crystal & symmetry & theory & remark & bulk modulus [GPa] & observed \\
\hline
Ta3W5 & Pmmm & LDA & - & 297 & - \\
In$_3$Te$_4$ & #227 & PET-MAD-S 1.6 (machine-learned potential) & - & 40 & - \\
Ba2HfO4 & I4/mmm & GGA-PBEsol & - & 122 & - \\
Fe$_2$MnNi$_2$Pt$_3$ & #25 & SevenNet-0 (machine-learned potential) & not the ground state & 121 & - \\
O$_6$SnSr$_2$Zr & #83 & rigid-ion Morse (force field) & - & 156 & - \\
Al8P7As & R3 & MACE-MPA-0 (machine-learned potential) & - & 81 & - \\
Cd$_5$MgS$_2$Se$_4$ & #156 & PET-OMat-S (machine-learned potential) & - & 47 & - \\
C$_3$NbW$_2$ & #194 & PET-OMat-S (machine-learned potential) & - & 257 & - \\
Cu$_3$MgPdV$_3$ & #99 & PET-MAD-S 1.6 (machine-learned potential) & - & 126 & - \\
MoO$_9$Te$_2$ & #65 & SevenNet-l3i5 (machine-learned potential) & - & 133 & - \\
C$_5$Si$_3$Ti$_2$ & #160 & PET-OMat-S (machine-learned potential) & - & 180 & - \\
C15 HfZn2 & Fd-3m & r²SCAN & - & 121 & - \\
AlB$_4$Ta & #47 & MACE-MPA-0 (machine-learned potential) & - & 278 & - \\
fcc Al & - & GGA-PBEsol & - & 83 & bulk modulus 75.2 GPa (isothermal) \\
Al$_2$STe & #166 & PET-OMat-S (machine-learned potential) & - & 54 & - \\
CrNSiTi & #160 & MACE-MPA-0 (machine-learned potential) & - & 142 & - \\
CdMn$_2$Se$_4$Zn & #6 & MACE-MPA-0 (machine-learned potential) & not the ground state & 45 & - \\
C$_2$SiSn & #160 & SevenNet-l3i5 (machine-learned potential) & - & 158 & - \\
C$_4$Mo$_3$W & #25 & SevenNet-0 (machine-learned potential) & - & 361 & - \\
Al3BiAsSb & P3m1 & r²SCAN & - & 56 & - \\
wurtzite HgTe & - & SevenNet-l3i5 (machine-learned potential) & - & 33 & HgTe (F-43m): bulk modulus 42.3 GPa \\
Al2PAs & Cm & GFN1-xTB (tight binding) & - & 69 & - \\
S$_4$Sn$_3$Te$_4$Ti & #12 & MACE-MPA-0 (machine-learned potential) & - & 26 & - \\
Al$_2$N$_7$Sc$_2$Y$_3$ & #160 & PET-OMat-S (machine-learned potential) & - & 178 & - \\
C15 Mg$_2$Th & - & GGA-PBEsol & - & 53 & - \\
C$_3$Si$_2$Ti & #119 & LDA & - & 209 & - \\
Bi4OSe4Te & Cm & MACE-MPA-0+D3(BJ) (machine-learned potential) & - & 25 & - \\
Si$_5$Sn & #156 & GGA-PBE & - & 74 & - \\
C$_2$NbTa & #187 & MACE-MPA-0 (machine-learned potential) & - & 285 & - \\
AlAsIn$_3$Sb$_3$ & #25 & PET-OMAD-S (machine-learned potential) & - & 45 & - \\
CdMgTe$_4$Zn$_2$ & #115 & GGA-PBE & - & 38 & - \\
BAl2As2Sb & Imm2 & MACE-MPA-0+D3(BJ) (machine-learned potential) & - & 87 & - \\